Calculated properties

Formula	Symmetry	System	lab value	Theory	Remark	Computed electronic band gap [eV]
trigonal Zn2NCl	P3m1, #156	biaxially strained by +1% in the (0001) plane	unstrained Zn2NCl (Pna21): band gap = 3.21 eV	PBEsol0	-	1.68
monoclinic zirconium platinum sulfide (ZrPtS4)	P2/m, #10	biaxially strained by -0.8% in the (100) plane	-	HSE06	-	1.28
Si2GeC	P63mc	-	-	r2SCAN+SOC	-	0.00
tetragonal germanium dioxide	-	starting from the rutile prototype	band gap = 4.68 eV (rutile, 10 K, optical absorption)	HSE06@PBE	-	2.96
orthorhombic Mg3PAs	Pmm2, #25	biaxially strained by -3% in the (010) plane	-	HSEsol	-	1.43
orthorhombic tantalum niobium nickel silicide (TaNbNi2Si4)	Pmmm, #47	at 2.5 gigapascals	-	PBEsol	-	0.00
rhombohedral yttrium orthoaluminate (YAlO3)	R-3c, #167	-	-	GW (G₀W₀@PBE)	-	7.05
orthorhombic magnesium cadmium copper oxide (MgCdCuO3)	Cmcm, #63	-	-	WC	-	0.00
wurtzite GaN	P63mc	-	band gap = 3.39 eV (2H, direct)	PBE0@PBE	-	3.57
tetragonal potassium tantalum niobium oxide (K2TaNbO6)	P4/mmm, #123	biaxially strained by +1% in the (001) plane	unstrained KTa0.5Nb0.5O3 (alloy): band gap = 3.6 eV	PBEsol	-	1.52
tetragonal Cs2LiSbBr6	P4/mmm, #123	-	-	revPBE+D3(BJ)	doubtful: the gap is so narrow that the bands may be crossed or inverted	0.10
rhombohedral bismuth iron aluminum oxide (Bi2FeAlO6)	R3, #146	[1-100]–[0001] shear strain: +4.5%	-	SCAN	-	1.66
CdZnBr2I2	Pmm2	-	-	GW (G₀W₀@LDA)	-	3.41
tetragonal AlZrCN	P4/mmm, #123	biaxially strained by +1.5% in the (001) plane	-	r²SCAN	-	0.00
In6GaAlN8	Pm	-	-	PBE0@PBE	-	1.68
monoclinic Al6P4AsSb	Cm, #8	-	-	PBE0	-	2.08
GaAl4As5	Cm	-	-	r²SCAN	-	1.80
Ge3SiO8	C2/m	-	-	HSE06@PBE	-	4.29
monoclinic sodium lithium silver sulfide (Na6LiAgS4)	C2/m, #12	under biaxial strain of +2% in the (010) plane, other dimensions fixed	-	HSE06@PBE	-	3.34
1T-PtS2	P-3m1	-	band gap = 0.95 eV (layer-type structure)	rev-vdW-DF2	-	0.21
tetragonal Cu2CdGeTe4	I-4, #82	biaxially strained by +1.5% in the (110) plane	-	WC	-	0.00
HfZr3C4	C2/m	-1.5% biaxial strain in the (010) plane	-	RPBE	-	0.00
Ba2FeNbO6	P4/mmm	+1% biaxial strain in the (001) plane	-	PBEsol	-	0.00
triclinic Mg4SnGeSi2N8	P1, #1	uniaxial [001] strain of +1%	-	HSE06+D3(BJ)	-	4.02
monoclinic hafnium platinum silicide (HfPt3Si4)	Pm, #6	-	-	SCAN	-	0.00
orthorhombic scandium lead niobium oxide (ScPb2NbO6)	Pmm2, #25	+1.6% [010] uniaxial strain, lateral dimensions fixed	unstrained ScPb2NbO6 (alloy, Pm-3m): band gap = 3.2 eV (optical absorption edge)	PBEsol	-	2.33
tetragonal tin silicide (SnSi3)	P-4m2, #115	biaxially strained by +1.5% in the (001) plane	-	PBE	-	0.39
hexagonal molybdenum phosphide (MoP)	P63/mmc, #194	biaxially strained by -1.5% in the (10-10) plane	unstrained MoP (P-6m2): band gap = 0 eV (a metal, no gap)	PBEsol	-	0.00
cubic SrTiO3	Pm-3m	-	band gap = 3.2 eV (bulk)	GW (G₀W₀@LDA)	-	3.39
monoclinic GeSi5N8	Pm, #6	-	-	r²SCAN	-	4.63
HfZr2TiO8	P-4m2	-	-	r²SCAN	-	2.70
cubic perovskite RbZnF3	Pm-3m	-	-	PBE+D3	-	3.65